Simulation summary

We ran DFT (LDA) on orthorhombic Fe$_3$Co in Cmmm, No. 65 and found that its Fermi velocity averaged over the Fermi surface is 2.726 10⁵ m/s, its spin polarization near the Fermi level is -6.97 % and its largest atomic spin magnetic moment is 2.125 μ_B. We ran DFT (LDA) on trigonal CuGe$_2$SnO$_5$ in P3m1, No. 156 and found that its formation energy per atom is -1.06 eV/atom. When orthorhombic Cs$_2$BaSnBr$_5$Cl in Amm2, No. 38 is calculated with HSE06@PBE, the computed VBM–CBM gap is 2.54 eV. We ran mBJ on rhombohedral ordered Ge$_{0.2}$Si$_{0.8}$ in R3m, No. 160 and found that its CBM effective mass is 0.29 m_0. When rhombohedral ordered Mg$_{0.2}$Zn$_{0.8}$O in R3m, No. 160 is calculated with mBJ, the computed VBM–CBM gap is 2.73 eV. When Mg0.2Zn0.8O (wurtzite, P63mc) is measured, the band gap is 3.58 eV (film, 300 K, UV-Vis transmittance and reflectance). We ran DFT-PBE on Pt4NiAl5 in P3m1 and found that its average DOS within approximately ±0.2 eV of the Fermi level is 0.405 states/eV per atom. We ran SevenNet-0 (machine-learned potential) on tetragonal BaCuRuAs$_2$ in I$\bar{4}$m2, No. 119 (+3% axial strain in the [001] direction) and found that its E$_{strain}$ is 1.718 meV per atom and its σ (uniaxial, tension positive) is 0.892 GPa. When monoclinic ordered In$_{0.5}$Ga$_{0.5}$N in Cm, No. 8 (+1.5% axial strain in the [100] direction) is calculated with RPBE, the reciprocal of the direction-averaged inverse hole effective mass is 0.149 m_0. We ran MACE-MPA-0 (machine-learned potential) on orthorhombic TaV$_3$O$_8$ in Amm2, No. 38 (+1% axial strain in the [010] direction) and found that its E$_{strain}$ is 0.488 meV per atom and its σ (uniaxial, tension positive) is 1.204 GPa. We ran DFT (LDA) on orthorhombic Li$_2$MnCl$_4$ in Fmmm, No. 69 (under biaxial strain of +3% in the (001) plane) and found that its largest atomic spin magnetic moment is 4.232 μ_B. We ran revPBE on a two-dimensional (2D) nanosheet of MoReS$_4$ and found that its average DOS within approximately ±0.2 eV of the Fermi level is 0.496 states/eV per atom. We ran DFT (LDA) on rhombohedral PbSnSSe in R3m, No. 160 (under biaxial strain of -1.6% in the (0001) plane) and found that its E$_{strain}$ is 3.563 meV per atom and its mean biaxial stress (tension positive) is -1.405 GPa.